Simulation summary

- GaInSe3 [Cc]: DFT (PBEsol) transverse speed of sound in a polycrystal 1.741 km/s, elastic Debye temperature 193.5 K
- Zr3Nb2HfGeSi2 [Amm2]: hybrid DFT (HSE06) formation energy -0.6 eV per atom
- TiGeO4 [Pmmm], Hf substituting for Ti (site 1 of 2), 1 in 8: DFT (LDA) calculated widest gap near the Fermi level 1.308 eV, calculated gap between filled and empty levels 1.308 eV
- NiAg7 [Fm-3m]: vdW-DF-cx (remark: doubtful) density of states within about 0.4 eV of the Fermi level 0.388 states/eV per atom
- thortveitite-type Ca2As2O7 [C2/m], H_O center (site 1 of 3), 1/21 substitution: DFT (r2SCAN) (remark: doubtful: the cell's symmetry or starting geometry may have kept it from a lower structure) substitution energy 3.5 eV
- (100) RuLaGe3 surface [I4mm], 8.8-Å-thick slab: DFT (r2SCAN) work function 4.1 eV
- (010) Ga3Ni2Ca3 surface [C2/m], 4.1-Å-thick slab: DFT (r2SCAN) surface energy 1.0 J/m²
- Fe2YbGe2 [I4/mmm]: DFT (PBEsol) density of states within about 0.4 eV of the Fermi level 2.758 states/eV per atom, spin polarisation near the Fermi level -19.54 %, largest spin moment on one atom 1.134 μB
- AlIn7N8 [P3m1], O_i^0 center, supercell size: 48 atoms, reference: pure elements: DFT (r2SCAN) formation energy -1.1 eV
- RhCo2Ni [I4/mmm], (100) surface, 7.1 Å film: vdW-DF2 density of states within about 0.2 eV of the Fermi level 1.420 states/eV per atom, spin polarisation near the Fermi level -58.49 %, largest spin moment on one atom 1.881 μB
- AlLiSe2 [Pna21]: DD-r²SCANH calculated widest gap near the Fermi level 5.043 eV, calculated gap between filled and empty levels 5.043 eV; vs experiment: band gap = 3.6 eV (powder, optical band gap)
- Heusler SnCo2Ti [Fm-3m]: DFT (PBEsol) volume 14 Å³ per atom; vs experiment: volume = 13.96 Å³/atom (diffraction)
- AlCuPtMn, (110) slab, ~11 Å thick, outermost Al replaced by Ga: HISS work function 4.6 eV
- Ir5Cr [Amm2]: DFT (r2SCAN) density of states within about 0.4 eV of the Fermi level 0.893 states/eV per atom
- (010) Y2Se2Te surface [Immm], 8.4-Å-thick slab: SCAN+rVV10 (remark: doubtful: it includes the strain energy of another functional's geometry) surface energy 0.5 J/m²
- Bi4Ag4PbCa3 [Cm]: MACE-MPA-0 (machine-learned potential) transverse speed of sound in a polycrystal 1.291 km/s, elastic Debye temperature 142.9 K
- Rh7Cr [Fm-3m], Mo_Cr center, 1/4 substitution: DFT (PBEsol) density of states within about 0.4 eV of the Fermi level 1.163 states/eV per atom, spin polarisation near the Fermi level 13.78 %, largest spin moment on one atom 2.220 μB
- (110) NbLaO4 surface [Cmc21], 7.6-Å-thick slab: r²SCAN+D3(BJ) electron affinity 1.9 eV
- Ti3Hf3C2N4 [P4mm], Se_N center (site 3 of 4), 1/16 substitution: vdW-DF2 density of states within about 0.4 eV of the Fermi level 0.274 states/eV per atom
- Al2BPAs2 [P3m1]: DFT (PBEsol) transverse speed of sound in a polycrystal 3.579 km/s, elastic Debye temperature 444.8 K
- In2GaAl3As6 [P3m1], Sn substituting for In (site 2 of 2), 1 in 8: hybrid DFT (HSE06) calculated gap between filled and empty levels 0.000 eV
- huanzalaite (WMgO4), Si_W center, 1/4 substitution: DFT (PBEsol) (remark: doubtful) substitution energy 3.5 eV
- LaIrAl3 [I4mm]: DFT (PBEsol) lattice constant a 4.278 Å, lattice constant c 10.82 Å
- SrHgSn [P63mc], (11-20) surface, 7.4 Å film: DFT (PBEsol) surface energy 0.7 J/m²